CuZnInSb2 (Pmmm) | DFT-LDA (remark: doubtful: it includes the strain energy of another functional's geometry) | formation energy 0.28 eV per atom
silver mercury gallium oxide AgHg2GaO4 (P2/m) | MACE-MPA-0 (machine-learned potential) | volume 15.3 Å³ per atom
Sc2In (P63/mmc), +0.5% biaxial strain in the (11-20) plane | DFT (PBE) | volume 23.4 Å³ per atom
Ni2AsBr (P-4m2) | DFT (PBEsol) | formation energy 0.00 eV per atom
HfZrCN (R3m) | DFT (PBE) | lattice constant a 3.269 Å | lattice constant c 16.04 Å | density 9.923 g/cm³ | mean distance to the nearest neighbour 2.300 Å
Sm3Co3Ga intermetallic (Cmcm) | DFT (PBE) | volume 19.8 Å³ per atom
Hf4AgCu intermetallic (C2/m) | MACE-MPA-0 (machine-learned potential) | bulk modulus 127 GPa
SnWO5 (I4mm) | CHGNet 0.3.0 (machine-learned potential) | lowest optical phonon at the zone centre (negative if imaginary) -90.41 cm⁻¹
Zr2WTiSi4 (Pm) | SevenNet-l3i5 (machine-learned potential) (remark: without LO-TO splitting) | highest zone-center phonon frequency 430 cm⁻¹
YReOs2Si2 (Cmmm), at 6 GPa | DFT (PBE) | longest distance from Os to its first shell of neighbours 2.758 Å | change in volume -2.609 %
tungsten titanium molybdenum selenide W2TiMoSe8 (Pmm2), 1.5 GPa | rev-vdW-DF2 | volume 20.6 Å³ per atom
Cd2SO (P4/mmm), biaxially strained by +1% in the (110) plane, cell otherwise fixed | DFT (PBEsol) | density of states within about 0.2 eV of the Fermi level 0.015 states/eV per atom | energy relative to the unstrained cell 2.343 meV/atom | mean in-plane stress, positive in tension 2.231 GPa
FePt2Ni (Cmmm), -1% biaxial strain in the (001) plane | DFT (PBEsol) | calculated band gap 0.00 eV
zirconium tungsten nitride ZrWN2 (P-6), (10-10)-plane biaxial strain: -0.5% | MACE-MPA-0 (machine-learned potential) | volume 11.7 Å³ per atom
CsGeI2Br (Pmmm), -1% biaxial strain in the (001) plane | DFT (PBEsol) | longest distance from Cs to its first shell of neighbours 4.826 Å | strain normal to the (001) plane 0.673 %
gold iron vanadium oxide AuFeV2O7 (C2) | optB88-vdW | net magnetic moment 0.45 μB per atom
AgSbCl4 (C2/m), +3% biaxial strain in the (100) plane | PBE0 | calculated band gap 3.45 eV
tungsten sulfide WS2 (P6_3/mmc) | GFN1-xTB (tight binding) | volume 17.1 Å³ per atom [experiment: volume = 17.68 Å³/atom (diffraction)]
zirconium vanadium nitride Zr2V3N5 (R-3m) | CHGNet 0.3.0 (machine-learned potential) | volume 10.2 Å³ per atom
Se (C2/m) | DFT-LDA | volume 22.3 Å³ per atom [experiment: Se (P21/c): volume = 29.25 Å³/atom (150 K, diffraction)]
wurtzite SiC | DFT (PBE) | mean electronic relative permittivity 7.019 | long-wavelength refractive index (mean over directions) 2.649 | birefringence (extraordinary less ordinary index) 0.069 [experiment: electronic permittivity = 6.84 (along c, long-wavelength limit of Cauchy fit to measured indices), refractive index = 2.6686 (2H, at 500 nm); SiC (α (4H or 6H)): size of the birefringence = 0.043 (single crystal, at 589 nm)]
Ba2PTaO6 (P4/mmm) | r2SCAN meta-GGA | volume 13.6 Å³ per atom
Ba4HfSnNb2O12 (P4/mmm) | DFT-LDA (remark: doubtful: it includes the strain energy of another functional's geometry) | formation energy -3.31 eV per atom
AuGaAl intermetallic (F-43m) | DFT (PBE) | bulk modulus 90 GPa